First-principles data

compound, space group, case, measured, method, remark, result
barium tin zirconium oxide (BaSnZr2O6), "Pmm2, #25", -, -, HSE06@PBE, -, calculated energy band gap 4.2 eV
MnFe2, Fmmm, +3% shear strain between [001] and [100], -, DFT-PBE, -, DOS within ~0.2 eV of E_F 1.169 states/eV per atom; average Fermi velocity 2.958 10⁵ m/s; degree of spin polarisation around E_F 48.79 %; max. atomic spin moment m_s 2.148 μ_B; E(ε) − E(0) 4.446 meV/atom; tangential stress 4.173 GPa
lithium silver chloride (LiAgCl2), "R-3m, #166", "under uniaxial strain of +1.6% in the [1-100] direction, other dimensions fixed", -, SevenNet-l3i5 (machine-learned potential), without LO-TO splitting, highest phonon wavenumber at q = 0 (without LO–TO splitting) 245 cm^-1
hafnium titanium nickel silicide (HfTi2Ni2Si3), "Pm, #6", +3% biaxial (001) strain at constant perpendicular cell length, -, DFT-PBEsol, -, DOS within ~0.2 eV of E_F 1.034 states/eV per atom; E(ε) − E(0) 22.03 meV/atom; half-trace of the in-plane stress tensor (compression negative) 7.979 GPa
rocksalt sodium hydride, -, -, -, MACE-MPA-0 (machine-learned potential), -, Hill shear modulus 16.47 GPa; Young's modulus (Voigt–Reuss–Hill average) 39.92 GPa; elastic stiffness constant C11 41.21 GPa; elastic stiffness constant C12 14.04 GPa; elastic stiffness constant C44 18.73 GPa
Fe2Sb, P4/nmm, -, -, WC, -, total magnetic moment per atom 1.6 μB per atom
intermetallic CoNi3Cu8, "Pm-3m, #221", -, -, DFT-PBEsol, -, DOS within ~0.4 eV of E_F 0.864 states/eV per atom; degree of spin polarisation around E_F -26.83 %; max. atomic spin moment m_s 1.399 μ_B
hafnium vanadium nitride (HfVN2), "Imm2, #44", lattice fixed to that of NbVN2, -, DFT (r2SCAN), -, DOS within ~0.2 eV of E_F 0.171 states/eV per atom; average Fermi velocity 2.082 10⁵ m/s; degree of spin polarisation around E_F -50.33 %; max. atomic spin moment m_s 0.634 μ_B
ordered Mg0.5Cd0.25Zn0.25O, "Cm, #8", -, -, MACE-MPA-0 (machine-learned potential), -, V/N 13 A^3/atom
ordered Ta0.5Nb0.5O2, "P21/c, #14", -, -, DFT-PBE, -, E_form -2.4 eV/atom
tiemannite (mercury(II) selenide), -, -, "shear modulus = 14.8 GPa (isotropic average of measured elastic constants), C11 = 62.2 GPa (ultrasonic wave velocities), C12 = 51 GPa (single crystal), C44 = 22 GPa (cubic), melting point = 1070 K (sphalerite)", DFT (r2SCAN), -, Hill shear modulus 13.72 GPa; Young's modulus (Voigt–Reuss–Hill average) 37.70 GPa; elastic stiffness constant C11 59.38 GPa; elastic stiffness constant C12 45.16 GPa; elastic stiffness constant C44 21.26 GPa; melting temperature T_m 903.0 K
TiGeSi, "C2/c, #15", -, -, WC, -, DOS within ~0.2 eV of E_F 0.364 states/eV per atom
hafnium tungsten titanium oxide (HfWTi2O8), "Pm, #6", (001)-plane biaxial strain: +1%, -, DFT-PBEsol, doubtful, DOS within ~0.4 eV of E_F 0.430 states/eV per atom
ordered W0.8Mo0.2N, "P-6m2, #187", +1% uniaxial strain parallel to [0001], -, optB88-vdW, -, DOS within ~0.2 eV of E_F 0.541 states/eV per atom
indium aluminum oxide (InAlO3), "R-3c, #167", -, -, DFT-PBEsol, without LO-TO splitting, highest phonon wavenumber at q = 0 (without LO–TO splitting) 703 cm^-1
Ca2PH, "P3m1, #156", -, -, DFT-PBEsol, -, V/N 24 A^3/atom